{"compound": "Cu2BeSiS4", "space_group": "I-42m, no. 121", "method": "r2SCAN", "dE_g/dT at room temperature [meV/K]": -0.13, "band gap ZPR [meV]": -95, "band-gap renormalisation ΔEg at room temperature [meV]": -104, "temperature-induced bandgap shift from 0 K to 300 K [meV]": -9, "average electronic contribution to the dielectric constant": 6.60}
{"compound": "ottemannite Sn2S3", "method": "r2SCAN", "electron-phonon contribution to the band gap temperature coefficient at room temperature (fixed lattice) [meV/K]": -0.48, "electron-phonon zero-point renormalization of the band gap (fixed lattice) [meV]": -130, "electron-phonon renormalization of the band gap at room temperature (fixed lattice) [meV]": -226}
{"compound": "icosahedral boron arsenide (B6As)", "method": "r2SCAN", "dE_g/dT at room temperature [meV/K]": -0.23, "band gap ZPR [meV]": -172, "band-gap renormalisation ΔEg at room temperature [meV]": -202, "temperature-induced bandgap shift from 0 K to 300 K [meV]": -30, "average electronic contribution to the dielectric constant": 7.40}
{"compound": "Lu4Hf3O12", "space_group": "P-1", "method": "r2SCAN", "thermal expansion contribution to the band gap temperature coefficient at room temperature [meV/K]": -0.05, "lattice expansion contribution to the zero-point renormalization of the band gap [meV]": -15, "band gap shift at room temperature due to zero-point and thermal lattice expansion [meV]": -22}
{"compound": "CaAl2O4", "space_group": "P21/m", "method": "r2SCAN", "thermal expansion contribution to the band gap temperature coefficient at room temperature [meV/K]": -0.07, "lattice expansion contribution to the zero-point renormalization of the band gap [meV]": -19, "band gap shift at room temperature due to zero-point and thermal lattice expansion [meV]": -30}
{"compound": "InSbS3", "space_group": "Pnma, no. 62", "method": "r2SCAN", "electron-phonon contribution to the band gap temperature coefficient at room temperature (fixed lattice) [meV/K]": -0.64, "electron-phonon zero-point renormalization of the band gap (fixed lattice) [meV]": -135, "electron-phonon renormalization of the band gap at room temperature (fixed lattice) [meV]": -271}
{"compound": "ordered Sc0.125Al0.875N", "space_group": "Cm, no. 8", "method": "r2SCAN", "electron-phonon contribution to the band gap temperature coefficient at room temperature (fixed lattice) [meV/K]": -0.56, "electron-phonon zero-point renormalization of the band gap (fixed lattice) [meV]": -427, "electron-phonon renormalization of the band gap at room temperature (fixed lattice) [meV]": -510}
{"compound": "corundum-type Mg4Ta2O9", "method": "r2SCAN", "dE_g/dT at room temperature [meV/K]": -0.81, "band gap ZPR [meV]": -710, "band-gap renormalisation ΔEg at room temperature [meV]": -824, "temperature-induced bandgap shift from 0 K to 300 K [meV]": -114, "average electronic contribution to the dielectric constant": 3.60}
{"compound": "CdS", "space_group": "P6_3mc, no. 186", "method": "r2SCAN", "electron-phonon contribution to the band gap temperature coefficient at room temperature (fixed lattice) [meV/K]": -0.43, "electron-phonon zero-point renormalization of the band gap (fixed lattice) [meV]": -88, "electron-phonon renormalization of the band gap at room temperature (fixed lattice) [meV]": -185}
{"compound": "CaO2", "space_group": "Pna21", "method": "r2SCAN", "remark": "The zero-point shift is larger than 1.5 eV, far beyond any that we have tested, so it's doubtful", "thermal expansion contribution to the band gap temperature coefficient at room temperature [meV/K]": -0.07, "lattice expansion contribution to the zero-point renormalization of the band gap [meV]": -19, "band gap shift at room temperature due to zero-point and thermal lattice expansion [meV]": -32}
{"compound": "Zn8TeSe7", "space_group": "F-43m", "method": "r2SCAN", "electron-phonon contribution to the band gap temperature coefficient at room temperature (fixed lattice) [meV/K]": -0.31, "electron-phonon zero-point renormalization of the band gap (fixed lattice) [meV]": -60, "electron-phonon renormalization of the band gap at room temperature (fixed lattice) [meV]": -130}
{"compound": "CdIn2SiAs4", "space_group": "I-42m, no. 121", "method": "r2SCAN", "thermal expansion contribution to the band gap temperature coefficient at room temperature [meV/K]": -0.13, "lattice expansion contribution to the zero-point renormalization of the band gap [meV]": -26, "band gap shift at room temperature due to zero-point and thermal lattice expansion [meV]": -50}
{"compound": "MgBe2Se3", "space_group": "Cc, no. 9", "method": "r2SCAN", "dE_g/dT at room temperature [meV/K]": -0.39, "band gap ZPR [meV]": -143, "band-gap renormalisation ΔEg at room temperature [meV]": -212, "temperature-induced bandgap shift from 0 K to 300 K [meV]": -69, "average electronic contribution to the dielectric constant": 5.20}
{"compound": "FeGa3", "space_group": "P42/mnm", "method": "r2SCAN", "thermal expansion contribution to the band gap temperature coefficient at room temperature [meV/K]": 0.06, "lattice expansion contribution to the zero-point renormalization of the band gap [meV]": 10, "band gap shift at room temperature due to zero-point and thermal lattice expansion [meV]": 23}
{"compound": "ordered Ga0.5Al0.5N", "space_group": "P3m1, no. 156", "method": "r2SCAN", "dE_g/dT at room temperature [meV/K]": -0.46, "band gap ZPR [meV]": -329, "band-gap renormalisation ΔEg at room temperature [meV]": -401, "temperature-induced bandgap shift from 0 K to 300 K [meV]": -72, "average electronic contribution to the dielectric constant": 4.80, "measured": "Ga0.5Al0.5N (alloy, P63mc): electronic permittivity = 4.4 (film, in the basal plane, infrared ellipsometry)"}